Simulation summary

When Ag2AlBS4 in I-4 (-1.5% biaxial strain in the (001) plane) is calculated with MACE-MPA-0 (machine-learned potential), the volume is 18.9 A^3/atom.
We ran PBEsol on Cu2CoSiS4 in I-42m, #121 (remark: not the ground state) and found that its DOS within ~0.2 eV of EF is 0.429 states/eV per atom, its degree of spin polarisation around EF is -53.75 % and its largest local spin magnetic moment μ_spin is 1.963 Bohr magnetons.
We ran LDA on zirconium copper hydride (Zr2CuH2) in I4/mmm, #139 (cell parameters taken from Zr2PdH2) and found that its DOS within ~0.2 eV of EF is 0.714 states/eV per atom.
When intermetallic Ba2AuBi in Fm-3m, #225 is calculated with GAM, the lowest optical phonon frequency at Γ (imaginary shown as negative) is 41.69 cm^-1.
When HfTi3CN in Amm2, #38 is calculated with vdW-DF, the DOS within ~0.2 eV of EF is 0.608 states/eV per atom.
We ran PBEsol on intermetallic Ta2Ni in P4/nmm, #129 (remark: without LO-TO splitting) and found that its ω_max(Γ) is 219 cm^-1.
As measured, unstrained GdScO3 (Pnma) has a volume of 12.47 Å³/atom (diffraction). When perovskite GdScO3 (uniaxially strained by +3% along [100]) is calculated with PBEsol, the volume is 12.4 A^3/atom.
When intermetallic PtCu2 in Fm-3m, #225 (cell parameters taken from PtAl2) is calculated with LDA, the DOS within ~0.2 eV of EF is 0.455 states/eV per atom and the mean Fermi velocity ⟨vF⟩ is 3.383 10⁵ m/s.